First-principles data

With DFT-r2SCAN, we obtain for TiV4W in F-43m (+1% biaxial strain in the (001) plane) a density of states within about 0.2 eV of the Fermi level of 1.561 states/eV per atom, an energy relative to the unstrained cell of 1.609 meV/atom and a mean in-plane stress, positive in tension of 1.934 GPa.
With HSE03, we obtain for Rh2AgIn in P4/mmm (on the lattice of Rh2ZnIn) a density of states within about 0.2 eV of the Fermi level of 0.537 states/eV per atom and a mean Fermi velocity of 5.825 10⁵ m/s.
Calculations on Mg5Ni in P4/mmm with DFT-PBEsol yield a lowest optical phonon at the zone centre (negative if imaginary) of 92.92 cm⁻¹, a resistivity from phonons at 300 K (in the basal plane) of 5.458 μΩ cm, a resistivity from phonons at 300 K (along c) of 6.426 μΩ cm, an electron-phonon coupling constant λ of 0.231 and an electrons' mean free path at 300 K of 19.10 nm.
Calculations on Sn2Si2CGe3 in Amm2 (P = 2 GPa) with DFT-PBEsol yield a density of states within about 0.2 eV of the Fermi level of 0.170 states/eV per atom.
Calculations on CrMoIr8 in P4/m with DFT-PBEsol yield an elastic constant C13 of 238.5 GPa, an elastic constant C33 of 458.5 GPa, an elastic constant C44 of 269.4 GPa, a largest spin moment on one atom of 0.775 μB, a Poisson's ratio (Hill average) of 0.241 and a longitudinal speed of sound in a polycrystal of 5.537 km/s.
With DFT-r2SCAN, we obtain for TiAl3-type Pd3In (+2% (110) biaxial strain) a volume of 16.3 Å³ per atom.
With SG4, we obtain for PbSeS in Pmn21 a formation energy of -0.20 eV per atom.
With DFT-r2SCAN, we obtain for magnesium selenide (MgSe) in P3m1 a volume of 26.3 Å³ per atom.
With DFT-r2SCAN, we obtain for RhPt3Zn4 in P4/mmm a density of states within about 0.2 eV of the Fermi level of 0.197 states/eV per atom.
Calculations on Nb2Si in P63/mmc (in the Hf2Si lattice) with DFT-HSE06 yield a calculated band gap of 0.00 eV.
With r2SCAN+rVV10, we obtain for indium monobismuthide (InBi) in P4/nmm (remark: doubtful) a mean Fermi velocity of 7.113 10⁵ m/s.
With DFT-PBEsol, we obtain for ZrAuCuSn in Pmmm (remark: without LO-TO splitting) a highest zone-center phonon frequency of 227 cm⁻¹.
With DFT-r2SCAN, we obtain for CdGa4Sb4Te in R3m (in the CdGa4Bi4Te lattice) a mean distance to the nearest neighbour of 2.744 Å and a mean distance from the Sb site to its 4 nearest neighbours of 2.754 Å.
With optPBE-vdW, we obtain for Ca2In3GaTe8 in Pm a volume of 34.7 Å³ per atom.
With PET-OMat-S (machine-learned potential), we obtain for GaAl6Sb7 in I-4m2 a formation energy of -0.15 eV per atom.
Calculations on rhombohedral moly disulfide with DFT (LDA) yield a calculated band gap of 0.72 eV.
With DFT-r2SCAN, we obtain for HfCoGe2 in P4/nmm a density of states within about 0.2 eV of the Fermi level of 0.429 states/eV per atom.
With DFT-r2SCAN, we obtain for MoN in R3m (on the lattice of TiN) a mean distance to the nearest neighbour of 2.114 Å and a mean distance from the Mo site to its 6 nearest neighbours of 2.127 Å.
Calculations on TiMn2Ga in Fm-3m with OFR2 (remark: doubtful) yield a volume of 12.7 Å³ per atom.
Calculations on LaFBr2 in P63/mmc (under uniaxial strain of -1.5% in the [11-20] direction) with r2SCAN+D3(BJ) yield a lowest optical phonon at the zone centre (negative if imaginary) of 17.15 cm⁻¹.
With DFT-HSE06, we obtain for PbSi2CGe2 in P3m1 (+1% (11-20) biaxial strain) a volume of 20.6 Å³ per atom.
With DFT-HSE06, we obtain for Ca4PAsBr2 in P2/m a calculated smallest direct gap of 2.242 eV.
Calculations on RbLiZnTe2 in P3m1 with DFT (LDA) yield a mean electron effective mass of 0.11 electron masses.
Calculations on MoPt2 in Immm (+1.6% (100) biaxial strain) with MEAM (force field) (remark: without LO-TO splitting) yield a highest zone-center phonon frequency of 175 cm⁻¹.
Calculations on BaCa3Ge8 in R32 (-4.5% uniaxial deformation along [0001], cell otherwise fixed) with DFT-r2SCAN (remark: without LO-TO splitting) yield a highest zone-center phonon frequency of 263 cm⁻¹.
Calculations on diamond (carbon) (-1.2% (110) biaxial strain) with CAM-B3LYP yield a volume of 5.5 Å³ per atom. In the lab, unstrained C (Fd-3m) shows a volume of 5.67 Å³/atom (293 K, diffraction).
With PBEsol+D3(BJ), we obtain for Cs2SiP2 in Ibam a volume of 30.0 Å³ per atom. Measurements on it find a volume of 32.66 Å³/atom (diffraction).
With DFT-HSE06, we obtain for cubic rhenium(VI) oxide in Pm-3m (P = 6 GPa) a calculated band gap of 0.00 eV. In the lab, ReO3 (Pm-3m) at ambient pressure shows a band gap of 0 eV (a metal, no gap).
Calculations on CoCu2Sn2 in P3m1 (P = 16 GPa) with DFT-PBEsol (remark: without LO-TO splitting) yield a highest zone-center phonon frequency of 276 cm⁻¹.
Calculations on ZnGeAsSb in Cc with DFT-r2SCAN (remark: without LO-TO splitting) yield a highest zone-center phonon frequency of 256 cm⁻¹.
Calculations on VRhIn in P4/nmm with DFT-r2SCAN yield a calculated band gap of 0.00 eV.
With DFT-PBEsol, we obtain for Mg5HgO6 in C2/m a volume of 10.3 Å³ per atom.